DFT results

Formula  Symmetry  System  Theory  Remark  Result  measured
ordered GeTe0.5Se0.5  Pmc2_1, no. 26  -  rev-vdW-DF2  -  longest Te–neighbour distance in the first coordination sphere 2.817 Å  -
RhHf2  I4/mcm, no. 140  -  DFT-PBEsol  -  cell volume per atom 19.0 Å^3/atom  -
Li7Mn4CoO12  C2  +2% biaxial strain in the (001) plane, other dimensions held  DFT-PBEsol  not the ground state  largest on-site spin moment 3.510 Bohr magnetons; strain energy Es 6.337 meV/atom; half-trace of the in-plane stress tensor (compression negative) 6.484 GPa  -
SnGeSi2O8  Pm, no. 6  under 2.5 GPa pressure  MACE-MPA-0 (machine-learned potential)  -  cell volume per atom 9.4 Å^3/atom  -
PbSi2N4  I-42d, no. 122  -  RPBE  -  enthalpy of formation -0.08 eV per atom  -
Nb2LiNaO6  R3, no. 146  -  WC  -  computed band gap 3.90 eV  -
ordered Ge0.5Si0.5O2  P321, no. 150  uniaxially strained by +2% along [0001], zero transverse strain  DFT-PBEsol  -  computed band gap 3.51 eV  -
Ga2SeTe2  -  sheet, in the Sb2SeTe2 lattice  DFT-HSE06  doubtful: this k-mesh is coarse for a metal  work function φ 6.20 eV  -
Ga5AlN6  P3m1  -1.2% biaxial strain in the (10-10) plane  DFT-PBE  -  ε(0) 10.2  -
tetrataenite (FeNi)  -  [001] axis strained uniaxially by +0.75%  EAM (force field)  -  cell volume per atom 10.3 Å^3/atom  unstrained FeNi (P4/mmm): volume 11.49 Å³/atom (diffraction)
Co2Ge  Pnma  +2% biaxial strain in the (010) plane  vdW-DF2  -  N(E) within ~0.4 eV of EF 1.020 states/eV per atom; spin polarisation in the vicinity of the Fermi level -28.43 %; largest on-site spin moment 0.680 Bohr magnetons  -
Ta3Al3N8  R-3m, no. 166  -  optB88-vdW  doubtful: it includes the strain energy of another functional's geometry  enthalpy of formation -1.52 eV per atom  -
NiSrBaO3  Imm2, no. 44  -  CHGNet 0.3.0 (machine-learned potential)  without LO-TO splitting  highest Γ-point phonon frequency 491 1/cm  -
IrSi  F-43m, no. 216  under 12 GPa pressure  DFT-r2SCAN  -  cell volume per atom 17.5 Å^3/atom  IrSi (Pnma) at ambient pressure: volume 13.99 Å³/atom (diffraction)
WTiO5  I4mm, no. 107  -  vdW-DF-cx  -  enthalpy of formation -2.51 eV per atom  -
SnNiO2Cl2  -  sheet, -0.75% uniaxial strain along the shortest lattice vector  DFT-PBE  -  largest on-site spin moment 1.545 Bohr magnetons; strain energy Es 0.422 meV/atom; uniaxial stress as force per unit width (positive for tension) -0.782 N/m  -
AlInO3  R-3c, no. 167  in the YAlO3 lattice  DFT-r2SCAN  -  effective mass of electrons 0.29 mₑ  -
AlScLa2O6  Fm-3m, no. 225  -  SevenNet-l3i5 (machine-learned potential)  -  cell volume per atom 12.2 Å^3/atom  -
ZnNiZr2Ge2  Immm, no. 71  (010)-plane biaxial strain: -2.4%, cell clamped out of plane  DFT-PBEsol  -  average nearest-neighbor distance 2.552 Å; minimum first-shell distance around Ni 2.459 Å; longest Ni–neighbour distance in the first coordination sphere 2.946 Å  -
Pb2ZrTiO6  Pmm2  +4.5% biaxial strain in the (001) plane, other dimensions held  DFT-PBEsol  doubtful: the cells may differ in a second way, such as a distortion that only some of them made, so their differences needn't come from the stated change  average nearest-neighbor distance 2.024 Å; minimum first-shell distance around Ti 1.779 Å; longest Ti–neighbour distance in the first coordination sphere 2.372 Å  -
Ge4SSe3  Pm  +2% biaxial strain in the (001) plane, other dimensions held  DFT (LDA)  -  effective mass of electrons 0.25 mₑ  -
Al2IrRh  P4/mmm, no. 123  -  DFT-r2SCAN  without LO-TO splitting  highest Γ-point phonon frequency 431 1/cm  -
ordered Sc0.75In0.25N  C2/m, no. 12  (001) plane strained biaxially by -1%  SCAN  -  computed Eg^dir 1.839 eV  -
ordered Sn0.75Ge0.25O2  Pmmm, no. 47  (001)-plane biaxial strain: -1.5%, cell clamped out of plane  DFT (LDA)  -  directional harmonic mean hole mass ⟨1/mh*⟩⁻¹ 1.517 mₑ  -